{"compound": "cubic lithium iodide", "method": "SCAN", "arithmetic mean of the Voigt and Reuss shear moduli [GPa]": 14.34, "Young's modulus (Voigt–Reuss–Hill average) [GPa]": 35.43, "elastic stiffness constant C11 [GPa]": 38.81, "elastic stiffness constant C12 [GPa]": 14.08, "elastic stiffness constant C44 [GPa]": 15.82, "experiment": "shear modulus = 10.89 GPa (rock salt, single crystal, 295 K, Hill average of single-crystal constants, ultrasonic pulse), Young's modulus = 27.45 GPa (NaCl structure, polycrystal, 298 K, Voigt-Reuss-Hill average of single-crystal constants, from single-crystal elastic constants), C11 = 28.5 GPa (300 K), C12 = 14 GPa (NaCl type, 298 K, adiabatic), C44 = 13.5 GPa (300 K)"}
{"compound": "CrPS4", "system": "sheet", "method": "GGA-PBEsol", "electron affinity [eV]": 5.03}
{"compound": "cesium indium selenide (CsInSe3)", "space_group": "P21/c", "method": "WC", "remark": "doubtful: it includes the strain energy of another functional's geometry", "formation energy from the elements [eV per atom]": -0.71}
{"compound": "NbZrTa2O8", "space_group": "P-4m2", "method": "r²SCAN", "remark": "doubtful", "electronic DOS in a window of about ±0.4 eV centered on the Fermi energy [states/eV per atom]": 0.676}
{"compound": "InAuP2", "space_group": "P-4m2", "method": "PW91", "cell volume per atom [A^3/atom]": 23.4}
{"compound": "GaAl2P3", "space_group": "Cc", "system": "+1.2% biaxial strain in the (010) plane", "method": "LDA", "hole eff. mass (directional harmonic avg.) [m₀]": 0.284}
{"compound": "zinc-blende cadmium(II) oxide", "system": "(110)-plane biaxial strain: -1%", "method": "MACE-MPA-0 (machine-learned potential)", "remark": "without LO-TO splitting", "highest optical phonon frequency at Γ [cm-1]": 320, "experiment": "unstrained CdO (rocksalt, Fm-3m): highest zone-centre phonon = 262 cm⁻¹ (infrared measurements)"}
{"compound": "lanthanum ruthenium silicide (LaRu3Si2)", "space_group": "P6/mmm", "system": "input structure in space group P63/mcm", "method": "GGA-PBEsol", "cell volume per atom [A^3/atom]": 16.4, "experiment": "LaRu3Si2 (P63/m): volume = 16.55 Å³/atom (diffraction)"}
{"compound": "Nb-W compound NbW7", "space_group": "Cmmm", "method": "r²SCAN", "calculated bandgap energy [eV]": 0.00}
{"compound": "Hf4CN3", "space_group": "Pmmm", "method": "MACE-MPA-0 (machine-learned potential)", "formation energy from the elements [eV per atom]": -1.67}
{"compound": "Li2ClF", "space_group": "P4/mmm", "system": "+3% strain applied along the [100] axis", "method": "PET-OMAD-S (machine-learned potential)", "cell volume per atom [A^3/atom]": 12.9}
{"compound": "Li2MnN2", "space_group": "P-3m1", "method": "r²SCAN", "wavenumber of the lowest-lying optical phonon at the Brillouin zone centre (negative if imaginary) [cm-1]": 327.3}
{"compound": "bismuth iodide (BiI2)", "space_group": "I4/mmm", "method": "vdW-DF-cx", "cell volume per atom [A^3/atom]": 33.1}
{"compound": "lutetium scandium aluminum oxide (LuScAl2O6)", "space_group": "I-42m", "method": "r²SCAN", "remark": "without LO-TO splitting", "highest optical phonon frequency at Γ [cm-1]": 846}
{"compound": "Ag-Ta-Nb-Mo compound AgTaNbMo3", "space_group": "Cmm2", "method": "PET-OMat-S (machine-learned potential)", "wavenumber of the lowest-lying optical phonon at the Brillouin zone centre (negative if imaginary) [cm-1]": 18.91}
{"compound": "CdLi2SiTe4", "space_group": "I-4", "method": "PET-OMAD-S (machine-learned potential)", "elastic stiffness constant C44 [GPa]": 16.62}
{"compound": "magnesium germanium nitride", "space_group": "R-3m", "method": "GGA-PBE", "calculated minimum vertical band gap [eV]": 2.675, "experiment": "MgGeN2 (Pna21): band gap = 4.28 eV (film, optical transmittance)"}
{"compound": "Cd2Zn2SeTe3", "space_group": "R3m", "method": "LDA", "calculated bandgap energy [eV]": 0.21}
{"compound": "magnesium zinc telluride (MgZn2Te3)", "space_group": "Imm2", "system": "under biaxial strain of +3% in the (001) plane, other dimensions fixed", "method": "GGA-PBEsol", "calculated minimum vertical band gap [eV]": 1.226}
{"compound": "Pd-Au-Hg compound Pd2AuHg", "space_group": "Fm-3m", "method": "LDA", "electronic DOS in a window of about ±0.2 eV centered on the Fermi energy [states/eV per atom]": 0.295, "⟨vF⟩ [10⁵ m/s]": 8.098}
{"compound": "chromium tantalum niobium oxide (Cr2TaNbO8)", "space_group": "Amm2", "method": "PBE+U", "net magnetic moment μ [μB/atom]": 0.00}
{"compound": "Ni-W compound NiW3", "space_group": "Fm-3m", "method": "LDA", "formation energy from the elements [eV per atom]": 0.25}
{"compound": "Ni3IrGeSi3", "space_group": "Pm", "method": "GGA-PBEsol", "lattice constant a [Å]": 5.226, "b [Å]": 3.390, "unit-cell edge length c [Å]": 5.805, "D_calc [g/cm3]": 8.480, "mean distance to the closest neighbouring atom [Å]": 2.318, "β (conventional cell) [°]": 90.11}
{"compound": "Sc3AlN4", "space_group": "R-3m", "method": "AM05", "remark": "doubtful: the gap is so narrow that the bands may be crossed or inverted", "calculated bandgap energy [eV]": 0.11}